Calculated properties

| Formula | Space group | System | Theory | Remark | Mean atomic volume [Å^3/atom] | measured |
|---|---|---|---|---|---|---|
| CdK4AsP | R3m | - | optB86b-vdW | - | 36.6 | - |
| TiSi3O8 | C2/m | - | rigid-ion Morse (force field) | - | 8.9 | - |
| MgY2O4 | I4/mmm | at 8 GPa | PET-OMat-S (machine-learned potential) | - | 11.6 | - |
| Cu3Mn | Cmmm | uniaxial strain ε = -0.75% along [010] | PBEsol | not the ground state | 11.9 | - |
| ordered Ta1.5Nb1.5Sn | R32 | - | PBE | - | 18.9 | - |
| Al6V3Hf3C10 | P-3m1 | under biaxial strain of -2.25% in the (0001) plane | PBEsol | - | 10.5 | - |
| HfTi2CN2 | Immm | under 8 GPa pressure | PET-OMAD-S (machine-learned potential) | - | 10.0 | - |
| AlYO3 | Imma | uniaxial strain ε = -1.5% along [100] | PET-OMAD-S (machine-learned potential) | - | 10.0 | unstrained AlYO3 (P63/mmc): volume 12.34 Å³/atom (diffraction) |
| Ge5Si | P-3m1 | - | PW91 | - | 23.5 | - |
| Ta3WS8 | Imm2 | - | PBE+D3(BJ) | - | 18.1 | - |
| NbAlSr2O6 | P4/mmm | - | PBEsol | - | 11.9 | - |
| B2 ZnY | - | - | PBE | - | 22.9 | volume 22.56 Å³/atom (diffraction) |